Simulation summary

| compound | space group | system | theory | remark | result | observed |
|---|---|---|---|---|---|---|
| theta-Al2Cu | - | neutral vacancy on the Al sublattice, supercell of 24 atoms | rSCAN | - | density of electronic states g(E) within roughly 0.4 eV on either side of the Fermi level 0.349 states/eV per atom | - |
| Hf5ZrN6 (hafnium zirconium nitride) | No. 12 | substitutional O on the N site (site 2 of 2), 16.7% O-doped | PBEsol | - | unit-cell parameter a 5.525 Å; b-axis length 9.538 Å; length of lattice vector c 5.515 Å; average bond length at the dopant site (6 nearest neighbors) 2.318 Å; ΔV_atom/V_atom 0.208 % | - |
| ordered Zr0.25Ti0.75Si2 | No. 21 | neutral Si-on-Ti antisite defect (site 2 of 2), 24-atom supercell, elemental reference states | PBE | - | energy of formation 4.2 eV | - |
| ScZnAlO4 (scandium zinc aluminum oxide) | No. 160 | - | LDA | - | theoretical minimum direct energy gap 3.329 eV | - |
| AsBInSb | No. 156 | - | PBE | - | density of electronic states g(E) within roughly 0.4 eV on either side of the Fermi level 0.092 states/eV per atom | - |
| ordered In0.5Ga0.5N | - | (11-20)-oriented film, ~8 Å thick, indexed on the ordered crystal's axes, outermost In replaced by Al | PBE0@PBE | - | theoretical Eg 2.9 eV | - |
| SrZrO2 (strontium zirconium oxide) | No. 160 | (11-20) surface, 7.3 Å slab | LDA | - | surface energy γ 0.7 J/m^2 | - |
| H3ISr2 | No. 164 | neutral vacancy on the H sublattice (12-fold site), 24-atom supercell, elemental reference states | PET-OMat-S (machine-learned potential) | - | energy of formation 0.9 eV | - |
| SrNi2As2 (strontium nickel arsenide) | No. 139 | neutral vacancy on the As sublattice, +3% biaxial strain in the (001) plane of the ordered structure, 25-atom supercell | PBE | - | average displacement of first-nearest-neighbor atoms away from the defect site 0.591 Å; max. displacement of host atoms 0.599 Å | - |
| Ni-Zn-Sn compound NiZnSn2 | No. 164 | - | PBEsol | - | unit-cell parameter a 4.164 Å; length of lattice vector c 4.978 Å; ρ 8.031 g/cm^3; average nearest-neighbour interatomic distance 2.554 Å; minimum nearest-neighbour distance 2.489 Å | - |
| 3R-MoS2 | R3m | sheet, 4 layers | LDA | doubtful | EA 4.7 eV | MoS2 (P63/mmc): electron affinity 4 eV |
| As2Ga3P | No. 156 | - | HSE06 | - | theoretical widest band gap in the vicinity of the Fermi level 1.324 eV; theoretical energy gap between occupied and unoccupied states 1.324 eV | - |
| germanium disulfide (GeS2) | No. 154 | (10-11) surface, 8.0 Å slab | LDA | - | ionization potential 6.4 eV | - |
| Y-Ag-In compound YAg4In | No. 216 | neutral vacancy on the In sublattice, supercell of 24 atoms | PW91 | doubtful | density of electronic states g(E) within roughly 0.4 eV on either side of the Fermi level 0.380 states/eV per atom | - |
| InAl2P3 | P3m1 | (11-20) surface, 7.9 Å film | PBEsol | - | surface energy γ 0.8 J/m^2 | - |
| ordered InP0.5Sb0.5 | No. 160 | (11-20) surface, 6.7 Å slab | PBEsol | - | surface energy γ 0.5 J/m^2 | - |
| beta-GaInO3 | - | (100) surface, 19.1 Å slab | PBEsol | - | theoretical minimum direct energy gap 1.744 eV | bulk GaInO3 (β-Ga2O3 type, C2/m): band gap 3.3 eV (approximate) |
| Li-Pt compound LiPt2 | No. 227 | - | r2SCAN | doubtful | density of electronic states g(E) within roughly 0.4 eV on either side of the Fermi level 0.358 states/eV per atom | - |
| Mg-Eu compound MgEu | No. 221 | - | PBE | - | mean Fermi speed 2.314 10⁵ m/s; max. atomic spin moment ms 6.607 Bohr magnetons | - |
| ordered SnS1.5Se0.5 | No. 11 | - | HSE06@PBE | - | theoretical Eg 1.6 eV | - |
| PtPdSi2 | Pmn21 | neutral Si-on-Pd antisite, 32-atom cell, from the pure elements | SevenNet-l3i5 (machine-learned potential) | - | energy of formation 2.0 eV | - |
| potassium bromide (KBr) | No. 221 | neutral interstitial H atom, supercell of 32 atoms | r2SCAN | - | max. displacement of host atoms 0.261 Å | - |
| MgZnO2 | P3m1 | - | GLLB-SC | - | theoretical Eg 3.9 eV | Mg0.5Zn0.5O (alloy): band gap 4.5 eV (film, metastable solid solution) |
| CNTi4 | No. 12 | - | LDA | - | theoretical Eg 0.0 eV | - |
| Cu-Al compound Cu3Al4 | No. 12 | - | PBE | - | unit-cell parameter a 8.727 Å; b-axis length 2.883 Å; length of lattice vector c 7.928 Å | - |
| Ag2InGaSe4 | I-4 | (100) surface, 12.0 Å film | PBE+D3 | - | theoretical Eg 0.5 eV | bulk AgGa0.5In0.5Se2 (alloy, I-42d): band gap 1.4 eV (optical transmission edge) |
| LuCuS2 (lutetium copper sulfide) | No. 156 | (11-20) surface, 7.6 Å slab | PBEsol | - | ionization potential 4.7 eV | - |
| Sr-In-Ga-Pb compound Sr2In2GaPb | No. 156 | - | PBE+D3 | doubtful | density of electronic states g(E) within roughly 0.4 eV on either side of the Fermi level 0.457 states/eV per atom | - |
| Cs5RbCl6 (cesium rubidium chloride) | No. 164 | (10-10) surface, 8.4 Å slab | PBEsol | - | average nearest-neighbour interatomic distance 3.194 Å; film thickness (nucleus to nucleus) 7.452 Å; minimum nearest-neighbour distance 3.078 Å | - |
| Fe-Co compound Fe3Co | No. 51 | (100) surface, 7.9 Å slab | PBEsol | - | work function Φ 5.0 eV | - |
| Ta-W compound Ta2W | No. 69 | (100) surface, 9.7 Å slab | PBEsol | - | average nearest-neighbour interatomic distance 2.662 Å; film thickness (nucleus to nucleus) 7.871 Å; minimum nearest-neighbour distance 2.615 Å | - |
| ordered AuBr0.5I0.5 | No. 38 | substitutional Se on the Br site, 1 in every 8 substituted | PBE+D3(BJ) | - | unit-cell parameter a 3.872 Å; b-axis length 6.927 Å; length of lattice vector c 8.213 Å; average bond length at the dopant site (2 nearest neighbors) 2.488 Å; ΔV_atom/V_atom -1.317 % | - |